Simulation summary

* matlockite-type BaFBr (P4/nmm): DFT-PBEsol cell parameter a 4.455 angstrom, c-axis length 7.381 angstrom [experiment: a = 4.508, c = 7.441 Å (PbFCl type, single crystal, X-ray diffraction)]
* Sc2GeSiO7 (Cm): DFT-r2SCAN cell parameter a 6.535 angstrom, lattice parameter b 8.624 angstrom, c-axis length 4.816 angstrom, conventional unit cell angle β 102.6 °
* anatase-type zirconia, niobium-on-zirconium substitution, 1 of 10 replaced: DFT-PBEsol cell parameter a 4.002 angstrom, c-axis length 10.55 angstrom, mean dopant–neighbour distance over the 6 closest atoms 2.036 angstrom, volumetric strain based on volume per atom -0.788 %
* lanthanum silver oxysulfide (P4/nmm): DFT-PBEsol cell parameter a 4.034 angstrom, c-axis length 8.856 angstrom, crystallographic density Dx 6.795 g/cm3, mean nearest-neighbour distance 2.500 angstrom, minimum distance between any two atoms 2.362 angstrom [experiment: a = 4.067, c = 9.063 Å (diffraction), density 6.3 g/cm³ (directly measured, not from X-ray cell, measured density)]
* C15 ZrMo2 (Fd-3m): DFT-PBEsol cell parameter a 7.525 angstrom [experiment: a = 7.589 Å]
* NbTi3Si4 (Pmmm), at a (001) biaxial strain of +1%, indices referred to the ordered structure's axes: DFT-PBEsol cell parameter a 3.584 angstrom, lattice parameter b 4.355 angstrom, c-axis length 7.492 angstrom
* In3GaN3As (P3m1): DFT-r2SCAN cell parameter a 3.612 angstrom, c-axis length 12.15 angstrom
* LaY2N3 (P-3m1), oxygen-on-nitrogen substitution (next to 3 La and 3 Y), 1 of 12 replaced: DFT-PBEsol cell parameter a 3.505 angstrom, c-axis length 8.677 angstrom, mean dopant–neighbour distance over the 6 closest atoms 2.531 angstrom, volumetric strain based on volume per atom -0.838 %
* Au2Bi (Fd-3m), Sn substituting for Bi, 1 in 8: DFT-PBE cell parameter a 8.072 angstrom, mean dopant–neighbour distance over the 16 closest atoms 3.375 angstrom, volumetric strain based on volume per atom -0.358 %
* TiTaSi2 (P-6m2): DFT-r2SCAN cell parameter a 2.928 angstrom, c-axis length 8.267 angstrom
* ordered Si0.5Ge0.25Sn0.25 (P3m1), magnesium-on-tin substitution, doped with 25% magnesium: DFT-r2SCAN cell parameter a 4.000 angstrom, c-axis length 6.900 angstrom, mean dopant–neighbour distance over the 4 closest atoms 2.586 angstrom, volumetric strain based on volume per atom -0.997 %
* delta-tungsten carbide: DFT-PBEsol cell parameter a 2.901 angstrom, c-axis length 2.830 angstrom [experiment: a = 2.906, c = 2.839 Å (α, hexagonal)]